DFT results

anatase TiO2 (space group I41/amd), +1% uniaxial strain along [110]; HSE; theoretical smallest direct gap 3.946 eV; vs experiment: unstrained TiO2 (anatase, I41/amd): smallest direct gap 3.98 eV (experiment quoted from earlier work)
chalcopyrite ZnSiP2 (space group I-42d), +0.8% uniaxial strain along [100]; HLE17; theoretical smallest direct gap 2.328 eV; vs experiment: unstrained ZnSiP2 (chalcopyrite, I-42d): smallest direct gap 2.98 eV (A transition, pseudodirect material)
Au2Ag3 (space group R-3m, No. 166); PET-MAD-S 1.6 (machine-learned potential); lowest optical phonon at the zone centre (negative if imaginary) 32.21 cm⁻¹
ordered Rb0.5Na0.5ZnSb (space group P-3m1, No. 164); SCAN; theoretical smallest direct gap 0.543 eV
Ca2MgCrO6 (space group I4/m, No. 87); GGA-PBEsol (remark: doubtful); hole mass (harmonic mean over directions) 2.317 m_e
CsHSe (space group R3m, No. 160); GGA-PBEsol; lowest optical phonon at the zone centre (negative if imaginary) 57.25 cm⁻¹; mean electronic relative permittivity 3.216; long-wavelength refractive index (mean over directions) 1.793; birefringence (extraordinary less ordinary index) -0.104
ScMg6Y (space group P4/mmm); HSE; energy of formation -0.06 eV/atom
W2GeSi3 (space group C2); r²SCAN; volume 13.8 Å³/atom
LiMgZrAu (space group F-43m); PBEsol+SOC; theoretical smallest direct gap 0.202 eV
ZrSnS3Te (space group P3m1, No. 156); r²SCAN+D3(BJ); density 4.763 g/cm³; mean distance to the nearest neighbour 2.639 Å; lattice constant a 3.765 Å; lattice constant c 12.32 Å; mean distance from the Zr site to its 6 nearest neighbours 2.585 Å
NbPtZn (space group P-6m2, No. 187); PET-MAD-S 1.6 (machine-learned potential); energy of formation -0.58 eV/atom
Lu2N (space group R-3m, No. 166), lattice fixed to that of Y2N; r²SCAN+D3(BJ); lowest optical phonon at the zone centre (negative if imaginary) 27.03 cm⁻¹
ZrS2 (zirconium disulfide) (space group R-3m, No. 166); r²SCAN+rVV10; lattice constant a 3.679 Å; lattice constant c 17.97 Å; density 3.675 g/cm³; mean distance to the nearest neighbour 2.566 Å; vs experiment: ZrS2 (C6 (CdI2 type), P-3m1): density 3.87 g/cm³ (298 K)
Cd3HgMn2Te6 (space group P3m1); HSE (remark: not the ground state); lowest optical phonon at the zone centre (negative if imaginary) 17.86 cm⁻¹
Sr3BAsO3 (space group P63/mmc, No. 194); r²SCAN; energy of formation -2.63 eV/atom
ordered Ta0.5Nb0.5Ni3 (space group Cmmm, No. 65); BEEF-vdW; volume 12.5 Å³/atom